[DFT (PBE)] beta-Ge3N4(0001) slab in P63/m, no. 176, 4.6 Å slab: ionization energy = 6.03 eV
[DFT (PBE)] In5PAs2Sb2 in R3m: formation energy = -0.16 eV/atom
[DFT (PBE)] hexagonal NiSe(10-10) slab in P63/mmc, no. 194, 6.3 Å slab (remark: doubtful: it includes the strain energy of another functional's geometry): surface energy per unit area = 0.30 J m⁻²
[r2SCAN+D3(BJ)] VMo3Te5S3 in Pm, no. 6: formation energy = -0.52 eV/atom
[DFT (PBEsol)] BeCd2HgSe4 in Pmm2, Bi substituting for Se (next to 2 Be and 2 Cd), 1 in 16: lattice parameter along the a axis = 4.146 Å, lattice parameter b = 8.137 Å, c-axis lattice parameter = 6.041 Å, average bond length at the dopant site (4 nearest neighbors) = 2.694 Å, per-atom volume change ΔV/V0 = 1.657 %
[DFT (PBEsol)] RbInBr4(010) slab in P21/c, no. 14, 10.8 Å slab: surface energy per unit area = 0.02 J m⁻²
[DFT (PBE)] CuPt-ordered InGaP2(11-20) slab in R3m, no. 160, 8.1 Å slab: mean distance to the closest neighbouring atom = 2.411 Å, film thickness (nucleus to nucleus) = 6.832 Å, shortest interatomic distance = 2.348 Å
[DFT (PBE)] FeCoSi4(11-20) slab in R-3m, no. 166, 3.8 Å slab (remark: doubtful): computed electronic band gap = 0.00 eV
[Vashishta (force field)] SiO2 in I-4, no. 82: V/N = 15.3 Å3/atom [experiment: SiO2 (P3221): volume = 12.56 Å³/atom (298 K, diffraction)]
[HSE06@PBE] SiGe(11-20) slab in R-3m, no. 166, 5.9-Å-thick slab passivated with hydrogen: computed electronic band gap = 2.13 eV [experiment: Si0.5Ge0.5 (alloy, amorphous): optical gap = 1.43 eV (film, hydrogenated a-Si,Ge:H, about 50 at.% Ge, magnetron sputtered, Tauc plot)]
[DFT (PBE)] CeFeCoP2 in I-4m2, no. 119: average DOS within approximately ±0.2 eV of the Fermi level = 1.254 states/eV per atom
[RPBE] TaSTe in I-4m2, no. 119, neutral Ta vacancy (V_Ta), supercell of 24 atoms (remark: doubtful): average DOS within approximately ±0.4 eV of the Fermi level = 0.449 states/eV per atom
[DFT (PBEsol)] In2NAs in R3m, Cd substituting for In (3-fold site), 1 in 14: average DOS within approximately ±0.4 eV of the Fermi level = 0.178 states/eV per atom
[DFT (PBE)] CoFe(001) slab in Imma, no. 74, 8.1 Å slab: mean distance to the closest neighbouring atom = 2.417 Å, film thickness (nucleus to nucleus) = 6.103 Å, shortest interatomic distance = 2.375 Å
[PBE+D3] In2GaPAs2 in Imm2 (remark: doubtful: it includes the strain energy of another functional's geometry): formation energy = -0.27 eV/atom
[DFT (PBEsol)] w-InN(11-20) slab, 7.1 Å slab: surface energy per unit area = 1.44 J m⁻²
[PBEsol0] AlCl3 in C2/m, no. 12, Zn atom occupying an Al lattice site (Zn_Al), 12.5% Zn-doped, under -1.5% (001) epitaxial strain (remark: doubtful: the k-mesh, or the interpolation on it, may be too coarse): computed maximum gap around the Fermi energy = 6.173 eV, computed energy gap between occupied and unoccupied states = 0.000 eV
[vdW-DF2] cubic BaZrO3, N atom occupying an O lattice site (N_O), dopant: N, 16.7%: net spin magnetic moment per cell = 1 μB, maximum local spin moment = 0.707 μB
[TPSS] W3Ag in P2/m, no. 10, neutral Ag-on-W antisite (Ag_W) (site 2 of 2), supercell of 24 atoms: average DOS within approximately ±0.4 eV of the Fermi level = 0.631 states/eV per atom
[DFT (PBE)] Ba2PdO3(010) slab in Immm, no. 71, 6.2 Å slab: mean distance to the closest neighbouring atom = 2.266 Å, film thickness (nucleus to nucleus) = 4.186 Å, shortest interatomic distance = 2.066 Å
[DFT (PBE)] CrB-type CaSi: formation energy = -0.55 eV/atom [experiment: formation enthalpy = -99.21 kJ/mol (powder, 298 K, Knudsen effusion mass spectrometry and microbalance)]
[optB86b-vdW] TiNiGeV(100) slab in Pmn21, no. 31, 8.4 Å slab: magnetization M = 0.09 μ_B/atom
[DFT (PBE)] FePt4Co3 in P-4m2: lattice parameter along the a axis = 3.789 Å, c-axis lattice parameter = 7.573 Å, density = 15.47 g/cm3, mean distance to the closest neighbouring atom = 2.612 Å, mean interatomic distance between cobalt and its 12 nearest neighbouring atoms = 2.660 Å
[DFT (PBEsol)] Ni2InBi in Pmn21: average DOS within approximately ±0.2 eV of the Fermi level = 0.599 states/eV per atom
[DFT (PBE)] MoNbAs2 in P-3m1, no. 164: V/N = 17.0 Å3/atom
[r2SCAN meta-GGA] W3S5Te, 2D slab (remark: doubtful): electron affinity χ = 3.27 eV
[PBEsol0] Zr2SnGeO8 in I-42m, no. 121 (remark: doubtful: it includes the strain energy of another functional's geometry): mixing energy relative to Zr3GeO8 and Sn3GeO8 in the I-42m structure = 27.52 meV/atom
[DFT (PBEsol)] HfZrTi2N4 in Pmmm, no. 47, neutral Hf vacancy (V_Hf), supercell of 32 atoms: average outward displacement of the defect's nearest neighbors = 0.019 Å, maximum host-atom displacement Δr_max = 0.123 Å
[DFT (PBEsol)] PtNiSi2 in Pmc21, neutral Ni vacancy, 32-atom cell, from the pure elements: formation energy = 1.87 eV
[HSE06 hybrid DFT] 4H-SnS2 in P63mc, no. 186, 2D slab, 2-layer-thick film: computed minimum direct band gap = 2.502 eV [experiment: bulk SnS2 (CdI2 type (C6), P-3m1): smallest direct gap = 2.88 eV (direct transition, optical absorption)]
[TPSS] InGa2N3 in Cmc21, Si substituting for Ga (site 2 of 2), 25% Si: computed maximum gap around the Fermi energy = 0.391 eV, computed energy gap between occupied and unoccupied states = 0.000 eV
[PW91] Ga2Al4As3Sb3 in Pm: harmonic mean of the directional hole effective masses = 0.136 mₑ